alpha-SnO [P4/nmm], -1.5% biaxial strain in the (001) plane
functional: PBE+D3
mean atomic volume: 18.2 Å³/atom
expt.: unstrained SnO (P4/nmm): volume 18.13 Å³/atom (296 K, diffraction)

double perovskite CuSr₂TeO₆
functional: r2SCAN+rVV10
isotropic shear modulus μ (Hill approximation): 57.54 GPa
modulus of elasticity (Hill average): 151.6 GPa
single-crystal elastic constant C11: 264.8 GPa
single-crystal elastic constant C12: 90.40 GPa
single-crystal elastic constant C13: 100.2 GPa
single-crystal elastic constant C33: 164.7 GPa

Sr2Fe3O5 [P2/m]
functional: PBE+U
maximum local spin moment: 3.690 Bohr magnetons

AlLaGe [No. 109]
functional: r2SCAN
single-crystal elastic constant C33: 172.5 GPa
single-crystal elastic constant C44: 59.06 GPa
Poisson's ratio (Hill): 0.225
longitudinal sound velocity v_l (polycrystalline): 5.062 km/s
polycrystalline transverse sound velocity: 3.016 km/s
Θ_D (elastic): 346.6 K
expt.: Debye temperature 436 K (LaPtSi-type tetragonal, calorimetric, heat capacity)

LiBaTeF [No. 129]
functional: PET-MAD-S 1.6+D3(BJ) (machine-learned potential)
compression modulus: 40 GPa

Sn₃CdO₄, two-dimensional crystal
functional: r2SCAN
remark: doubtful
ionisation energy: 4.66 eV

V₃Mn₃YGe₆ [No. 183]
functional: r2SCAN
DOS within ~0.4 eV of E_F: 0.507 states/eV per atom
spin polarization P close to the Fermi level: -13.01 %
maximum local spin moment: 2.667 Bohr magnetons

cubic GeS [No. 225]
functional: r2SCAN+rVV10
mean atomic volume: 19.4 Å³/atom
expt.: GeS (Pnma): volume 20.54 Å³/atom (diffraction)